Within PBEsol+SOC, plutonium bismuthide (PuBi) (Fm-3m) (remark: not the ground state) is found to have a density of states within about 0.2 eV of the Fermi level of 3.671 states/eV per atom, a largest spin moment on one atom of 4.729 μB and a largest orbital moment on one atom, in size of 2.993 μB. Measurements on PuBi (Fm-3m) find an ordered moment of 0.5 μB (for Pu).

Within LDA, the (1 0 0) facet of WSi2C3 (I-4m2) (7.8 Å slab) is found to have a density of states within about 0.2 eV of the Fermi level of 0.325 states/eV per atom.